Calculated properties

| Compound | Space group | System | Method | Result | expt. |
|---|---|---|---|---|---|
| copper indium tin antimonide Cu9InSnSb | P4mm | - | MACE-MPA-0 (machine-learned potential) | lowest zone-centre optic mode frequency (negative when imaginary) 50.65 1/cm | - |
| B32 LiAl | - | under biaxial strain of +2% in the (111) plane | DFT (PBE) | lowest zone-centre optic mode frequency (negative when imaginary) 252.3 1/cm | - |
| L10 FePt | P4/mmm | -1.6% biaxial strain in the (001) plane | DFT (PBE) | lowest zone-centre optic mode frequency (negative when imaginary) 156.2 1/cm | - |
| MoSi2-type Au2Al | - | uniaxial strain ∥ [001]: -3% | PET-OMat-S (machine-learned potential) | lowest zone-centre optic mode frequency (negative when imaginary) 83.78 1/cm | - |
| tetragonal BaTiO3 | P4mm | -0.8% uniaxial strain along [001] | DFT (PBE) | lowest zone-centre optic mode frequency (negative when imaginary) -146.2 1/cm; mean high-frequency relative permittivity 5.884; zero-frequency electronic refractive index (directional average) 2.426; optical anisotropy Δn (ne − no) -0.214 | unstrained BaTiO3 (P4mm): refractive index = 2.4 (average index); unstrained BaTiO3 (tetragonal perovskite, P4mm): electronic permittivity = 5.3 (single crystal, ellipsometry); unstrained BaTiO3 (tetragonal, P4mm): size of the birefringence = 0.072 (single crystal, at 546.1 nm) |
| zirconium nitride Zr3N | R-3c | under biaxial strain of -2.25% in the (0001) plane | PET-OMAD-S (machine-learned potential) | lowest zone-centre optic mode frequency (negative when imaginary) 108.3 1/cm | - |
| LuCuNCl | P3m1 | - | DFT (PBEsol) | lowest zone-centre optic mode frequency (negative when imaginary) -89.38 1/cm; mean high-frequency relative permittivity 6.364 | - |
| Sc3AlN4 | Pmmm | +0.75% biaxial strain in the (100) plane | MACE-MPA-0 (machine-learned potential) | lowest zone-centre optic mode frequency (negative when imaginary) -126.5 1/cm | - |
| CsKHCl | P4mm | +2.4% uniaxial deformation along [001], cell otherwise fixed | DFT (PBEsol) | lowest zone-centre optic mode frequency (negative when imaginary) 41.29 1/cm; mean high-frequency relative permittivity 2.600; zero-frequency electronic refractive index (directional average) 1.613; optical anisotropy Δn (ne − no) -0.047 | - |
| PbSi2C3 | Imm2 | +0.8% uniaxial strain along [010] | DFT (PBE) | lowest zone-centre optic mode frequency (negative when imaginary) 154.3 1/cm | - |
| LiAlO2 | R-3m | - | DFT (LDA) | lowest zone-centre optic mode frequency (negative when imaginary) -246.0 1/cm; mean high-frequency relative permittivity 3.030; zero-frequency electronic refractive index (directional average) 1.741; optical anisotropy Δn (ne − no) -0.078 | LiAlO2 (phase not stated): refractive index = 1.6223 (at 589 nm, middle principal value) |
| w-BAs | - | - | DFT (r2SCAN) | lowest zone-centre optic mode frequency (negative when imaginary) 138.6 1/cm | - |
| NaAgClBr | R3m | under biaxial strain of +1% in the (0001) plane | PBE+D3 | lowest zone-centre optic mode frequency (negative when imaginary) 66.58 1/cm | - |
| hafnium silicide HfSi | Cmmm | - | DFT (PBE) | lowest zone-centre optic mode frequency (negative when imaginary) 80.48 1/cm | - |
| 2H-SiGe | - | +2.4% uniaxial deformation along [11-20], cell otherwise fixed | PET-OMAD-S (machine-learned potential) | lowest zone-centre optic mode frequency (negative when imaginary) 69.18 1/cm | - |
| intermetallic TaMoCo4 | F-43m | - | PET-OMat-S (machine-learned potential) | lowest zone-centre optic mode frequency (negative when imaginary) -32.11 1/cm | - |